Formula; Symmetry; System; Functional; Remark; Result; observed
hexagonal Sn; P63/mmc; -; PBE; -; V/N 37 Å³ per atom; Sn (I41/amd): volume = 27.05 Å³/atom (diffraction)
trigonal Ge3S2Se; P-3m1; -; PBEsol; -; K0 71 GPa; -
2H-WSe2; -; +3% uniaxial strain along [11-20], other dimensions held; CHGNet 0.3.0+D3(BJ) (machine-learned potential); -; "energy difference ΔE with respect to the unstrained lattice 8.239 meV/atom; σ_uniaxial (tensile > 0) 4.170 GPa"; -
cubic LiInCo4Se8; F-43m; -; r2SCAN; -; calculated bandgap energy 0.5 eV; -
orthorhombic Ca2FeF6; Cmce; -; PBE+U; -; V/N 13 Å³ per atom; -
HfZrTi2Si4; Pmmm; -; PET-OMat-S (machine-learned potential); without LO-TO splitting; highest phonon wavenumber at q = 0 (without LO–TO splitting) 361 cm-1; -
Pd3AlPb2Br2; Imm2; on the lattice of Pd3AlPb2I2; LDA; -; calculated bandgap energy 0.0 eV; -
monoclinic Cd3MgSn2O8; Pm; -1% biaxial strain in the (100) plane; PW91; doubtful; hole effective mass (harmonic mean over directions) 2.846 m_0; -
tetragonal Ge2ZrTiO6; I4mm; -; LDA; -; hole effective mass (harmonic mean over directions) 0.599 m_0; -
rock-salt LaN; -; +2% biaxial strain in the (001) plane; PBEsol; -; V/N 19 Å³ per atom; unstrained LaN (Fm-3m): volume = 18.50 Å³/atom (diffraction)
Ge2Si2C; R3m; -2% biaxial strain in the (0001) plane; MACE-MPA-0 (machine-learned potential); -; "energy difference ΔE with respect to the unstrained lattice 5.079 meV/atom; mean in-plane stress σ∥ (positive = tensile) -2.259 GPa"; -
CsK2VF7; P4/mbm; -; r2SCAN; -; maximum local spin moment 0.960 Bohr magnetons; -